Al12MoNb2 [Cm, no. 8], -0.5% uniaxial strain along [010]
functional: r²SCAN
DOS within ~0.4 eV of EF: 0.421 states/eV per atom
E_strain: 0.292 meV per atom
σ_uniaxial (tensile > 0): -0.985 GPa

Al8PtCoMo2 [R3, no. 146], -3% biaxial strain in the (10-10) plane
functional: vdW-DF-cx
calculated bandgap: 0.0 eV

VRh3 [Pm-3m]
functional: LDA
atomic volume: 13 Å³ per atom
measured: volume 13.66 Å³/atom (diffraction)

WHf4CN4 [I4mm, no. 107]
functional: LAK
DOS within ~0.2 eV of EF: 0.334 states/eV per atom

GaPtTiLi [P-43m, no. 215]
functional: TM
atomic volume: 14 Å³ per atom

C4H5Br3O3 [P-1, no. 2], at 6 GPa
functional: N12-SX
calculated smallest direct gap: 4.620 eV

FeCuBr2I2 [P1, no. 1]
functional: PET-OMat-S (machine-learned potential)
atomic volume: 36 Å³ per atom

MnGaCu2Se4 [I-42m, no. 121]
functional: MACE-MPA-0 (machine-learned potential)
atomic volume: 23 Å³ per atom

SrCF [C2/m, no. 12]
functional: r²SCAN
Hill shear modulus: 19.62 GPa
VRH Young's modulus: 52.87 GPa
Poisson's ratio (Voigt–Reuss–Hill average): 0.347
vL (polycrystal): 4.758 km s⁻¹
transverse sound velocity vt of the polycrystalline aggregate: 2.302 km s⁻¹

ordered Mg0.75Zn0.25S0.25Te0.75 [R3m, no. 160]
functional: r²SCAN
elastic stiffness constant C13: 27.53 GPa
elastic stiffness constant C33: 73.97 GPa
elastic stiffness constant C44: 15.17 GPa
Poisson's ratio (Voigt–Reuss–Hill average): 0.329
vL (polycrystal): 4.159 km s⁻¹
transverse sound velocity vt of the polycrystalline aggregate: 2.097 km s⁻¹

ZrS3 [P21/m], +4.5% shear strain between [001] and [010]
functional: HSE06+D3
calculated bandgap: 2.0 eV
measured: unstrained ZrS3 (monoclinic, P21/m): optical gap 2.17 eV (single crystal, optical transmission)

anatase-type tin dioxide [I4_1/amd, no. 141]
functional: vdW-DF-cx
remark: doubtful: it includes the strain energy of another functional's geometry
E_form: -1.8 eV/atom
measured: SnO2 (tetragonal, P42/mnm): formation enthalpy -580.7 kJ/mol (298 K)

NbSn2LaO6 [R-3, no. 148]
functional: r²SCAN
atomic volume: 15 Å³ per atom

PuIn2 [Cmmm]
functional: r²SCAN
remark: not the ground state; doubtful: it relaxed to a cell whose proportions differ from the given one's by over 8%
atomic volume: 26 Å³ per atom

C3H5N9 [P-1], at 3 GPa
functional: r²SCAN+D3(BJ)
calculated bandgap: 3.3 eV

MgSn2O3 [Pmn2_1, no. 31]
functional: LAK
calculated bandgap: 1.7 eV